According to r²SCAN, tetragonal MgTiZn2 (P4/mmm) has a mean atomic volume of 16 Å3/atom.

According to r²SCAN, orthorhombic Ca3Pt4As4 (Pmmm) has a CIELAB lightness of 70, a color coordinate a* of 2, a b* of 3 and a C* (CIELAB color) of 4.

At the r²SCAN+rVV10 level, monoclinic Ga2Te2Se (Cc) shows a modulus of elasticity in shear of 22.0 GPa, a Young's modulus of 54.3 GPa, a negative ratio of transverse to axial strain of 0.23, a density of 5.48 g/cm3, a bulk modulus under hydrostatic loading of 33.2 GPa and a universal anisotropy factor A_U of 0.55. Experimentally, Ga2Te2Se (defect zincblende, periodic 2D vacancy structures, F-43m) has a bulk modulus of 45 GPa (powder, 300 K, high-pressure X-ray diffraction in diamond anvil cell).

According to r²SCAN, tetragonal YHf2Co2 (I4/mmm) has a 4d orbital population per Y atom (occupied states) of 2.0, a band center ε_4d − E_F of occupied Y states of -1.91 eV, a 5d orbital population per Hf atom (occupied states) of 3.2, a band center ε_5d − E_F of occupied Hf states of -1.83 eV, a 3d orbital population per Co atom (occupied states) of 7.9 and a band center ε_3d − E_F of occupied Co states of -1.73 eV.